Calculated properties

At the PBEsol level, Mn4Co2CuAuAl8 (Fmmm) shows a net magnetic moment of 0.53 μB per atom.
At the PBE level, Ba2Co3O6Sr (C2) shows a net magnetic moment of 0.75 μB per atom.
At the WC level, the (110) face of CoNiPd2 (Pmm2) (6.4 Å film) shows a net magnetic moment of 0.86 μB per atom.
At the PBEsol level, Al2CoNi (P4/mmm) shows a net magnetic moment of 0.12 μB per atom.
At the PBEsol level, the (110) surface of rock-salt CrN (Fm-3m) (4.3 Å film) (remark: not the ground state; doubtful) shows a net magnetic moment of 1.03 μB per atom.
At the r²SCAN level, the (110) face of CoCu2 (C2/m) (9.4 Å film) shows a net magnetic moment of 0.63 μB per atom.
At the TPSS level, BaSrCoNiO5 (Pmmm) shows a net magnetic moment of 0.48 μB per atom.
According to vdW-DF-C09, the (0001) face of Co2Ru (P-3m1) (12.5 Å film) has a net magnetic moment of 0.99 μB per atom.
According to BLYP, the (110) face of C1b MnPtSb (11.0 Å film) has a net magnetic moment of 1.34 μB per atom.
At the LDA level, the (100) face of GaMnSn (P4/nmm) (8.1 Å film) shows a net magnetic moment of 0.81 μB per atom.
At the revPBE level, the (110) surface of L10 MnGa (P4/mmm) (15.3 Å film) shows a net magnetic moment of 1.38 μB per atom.
According to RPBE, a slab model of the (100) surface of Co5Fe2 (about 8 Å thick ({310} on the underlying cubic axes), with Mn for the outermost Fe) has a net magnetic moment of 2.19 μB per atom.
According to vdW-DF-cx, Ga2NiS4 (P-3m1) (remark: doubtful: the smearing may have much effect on the result) has a net magnetic moment of 0.21 μB per atom.
According to PBE, the (11-20) face of CoCu (P-6m2) (8.6 Å film) has a net magnetic moment of 0.81 μB per atom.
At the PBEsol level, L10 NiFe (P4/mmm) shows a net magnetic moment of 1.65 μB per atom. Measurements on Fe0.5Ni0.5 (alloy, Fm-3m) find a saturation moment per atom of 1.65 μB (magnetisation).
At the PBE level, the (110) face of CrN2Ti (P4/mmm) (8.3 Å film) shows a net magnetic moment of 0.68 μB per atom.
According to PBE, a (110) film of HfCoSi (about 8 Å thick (on the ordered crystal's own axes), with Fe for the outermost Co) has a net magnetic moment of 0.16 μB per atom.
According to LDA, the (11-20) face of Co2Pd (P-3m1) (6.6 Å film) has a net magnetic moment of 1.30 μB per atom.
According to HSE06, Mn2O7V2 (C2/m) has a net magnetic moment of 0.91 μB per atom.
According to PBEsol, the (110) face of face-centered cubic Co (8.7 Å film) has a net magnetic moment of 1.70 μB per atom.
At the PBEsol level, a slab model of the (10-10) surface of OZn (about 11 Å thick, with Ni for the outermost Zn) shows a net magnetic moment of 0.25 μB per atom.
According to PBEsol, Al2CoCu (P4/mmm) has a net magnetic moment of 0.10 μB per atom.
At the LDA level, a two-dimensional structure of SbSe4V (P2/m) (2 layers) (remark: doubtful: the cells may differ in a second way, such as a distortion that only some of them made, so their differences needn't come from the stated change) shows a net magnetic moment of 0.00 μB per atom.
According to PBEsol, TaNb2Cr3N6 (P31m) has a net magnetic moment of 0.31 μB per atom.